Computed values

HSE06 gives cubic ScNiP (F-43m, no. 216) a computed band-gap energy of 0.89 eV.
SCAN gives trigonal Ga₂NP (P3m1, no. 156) ((0001) biaxial strain, ε = +1%) a density of electronic states g(E) within roughly 0.2 eV on either side of the Fermi level of 0.067 states/eV per atom.
GGA-PBEsol gives monoclinic ordered Hf₀.₅Ti₀.₅ (Cm, no. 8) a mean atomic volume of 19.2 Å³/atom.
r²SCAN gives monoclinic MnGeS₂ (C2/m, no. 12) ((001) biaxial strain, ε = -0.5%) a total magnetic moment per atom of 0.00 μB/atom.
GGA-PBE predicts that InAl2N3 (P63mc) (+3.38% shear strain between [1-100] and [0001]) has a total energy per atom referenced to zero strain of 3.169 meV/atom and a shearing stress (τ) of 2.413 GPa.
GGA-PBE gives FeCo2CSn (P4/mmm) (+1.5% biaxial strain in the (001) plane, other dimensions held) (remark: doubtful) a total magnetic moment per atom of 0.54 μB/atom.
rVV10 predicts that orthorhombic ordered SnS₀.₅Se₀.₅ (Amm2, no. 38) has a mean atomic volume of 26.8 Å³/atom.
MACE-MPA-0 (machine-learned potential) predicts that rhombohedral Lu₂GaAlO₆ (R3, no. 146) has an elastic constant C44 of 73.57 GPa, a polycrystalline Poisson's ratio ν (Hill average) of 0.310, a speed of sound (longitudinal, polycrystalline) of 6.063 km/s, a polycrystalline transverse sound velocity of 3.181 km/s and a ΘD (elastic) of 469.7 K.
GGA-PBE gives orthorhombic Ta₃CN₂ (Amm2, no. 38) a density of electronic states g(E) within roughly 0.2 eV on either side of the Fermi level of 0.222 states/eV per atom.
WC gives WC (P63mc) a mean atomic volume of 12.5 Å³/atom. When WC (P-6m2) is measured, the volume is 10.32 Å³/atom (diffraction).
GGA-PBEsol gives tetragonal PdAgCu₂ (P4/mmm, no. 123) ((001) biaxial strain, ε = -1.5%) a length of lattice vector a of 3.875 Å, a c of 3.576 Å, a density ρ of 10.56 g/cm³, a mean NN distance of 2.636 Å, a d_min(Cu–first shell) of 2.636 Å and a longest Cu bond length in the first coordination shell of 2.740 Å.
Stillinger-Weber (force field) gives tetragonal Zn₂HgTe₃ (I-4m2, no. 119) a compression modulus of 48 GPa.